Computed values

Q: What does hybrid DFT (HSE06) give for zeta-Nb2O5?
A: The calculated direct band gap is 4.232 eV.
Measurements on Nb2O5 (orthorhombic T-phase, Pbam) find a band gap of 3.42 eV (powder, UV-vis spectroscopy).

Q: What does hybrid DFT (HSE06) give for Be2Zn3Se4Te (No. 160)?
A: The calculated direct band gap is 2.535 eV.